DFT results

fluorite CdF₂; r2SCAN; aa component of the lattice thermal conductivity tensor at 300 K (BTE with r2SCAN force constants): 4.46 W/(m·K); r2SCAN lattice thermal conductivity κ_L in the b direction at 300 K from the phonon Boltzmann equation: 4.46 W/(m·K); κ_L along c at 300 K (r2SCAN-BTE): 4.46 W/(m·K); thermal-conductivity-weighted median phonon mean free path at 300 K from r2SCAN BTE calculations: 3.4 nm; Tr(κ_L)/3 of the isotopically pure material at 300 K (BTE, r2SCAN functional): 4.48 W/(m·K); four-phonon (4ph) share of scattering among the phonons responsible for heat transport at 300 K from the Peierls–Boltzmann equation in r2SCAN: 8.9 %; vs experiment: thermal conductivity 4.4 W/(m K) (300 K, steady-state longitudinal heat flow), thermal conductivity 4.3 W/(m K) (300 K)
Mg2 O4 Si1 (space group Cmc2₁, No. 36); HSE06; computed band gap: 6.75 eV; vs experiment: Mg2 O4 Si1 (forsterite, Pnma): band gap 8.8 eV
ordered Hg₀.₅Cd₀.₅Te₀.₅S₀.₅ (space group I2₁2₁2₁, No. 24); r2SCAN+rVV10 with the gap of HSE06, with independent particles; largest principal refractive index at 1550 nm: 3.12
(105) Ag1 Al1 Cd1 Te3 surface (space group I-42d, No. 122); r2SCAN (remark: perhaps lowered by a distortion); γ_surf: 0.33 J/m2
As4 Cd3 Ge1 K2 (space group Cm, No. 8); r2SCAN; mass density: 4.81 g cm⁻³; energy relative to competing phases: 39 meV atom⁻¹; E_coh per atom: 2.40 eV/atom; Fermi-level density of states: 0.18 per eV per atom
zinc-blende MgSe; PBEsol, with HSE06's band energies; ρ_acoustic/ρ_total for holes, to the nearest 5%: 20 %; momentum scattering time of holes: 13 fs; μ_h (best axis, full matrix elements): 17 cm²/(V s); p-type Seebeck coefficient magnitude predicted by that model for 10¹⁸ carriers/cm³: 540 μV/K; HSE06 valence-band density-of-states mass: 2.15 m_e; weighted hole mobility μ(m*_DOS/m_e)^(3/2): 54 cm²/(V s)
(11-20) Fe2 Zn1 surface (space group P-3m1, No. 164); r2SCAN+rVV10; γ_surf: 2.21 J/m2
Cr2SiO4 (space group Fddd); r2SCANh; atomic volume: 10.9 Å^3/atom; vs experiment: volume 10.89 Å³/atom (diffraction)